At the PBEsol level, CuSe3Br (space group Pmna, #53) shows a bulk modulus of 21 GPa.

Experiment gives PdSn2 (I41/acd) a formation enthalpy of -150 kJ/mol (at 300 K, by direct drop calorimetry). According to PBEsol, alpha-PdSn2 has an energy of formation of -0.42 eV/atom.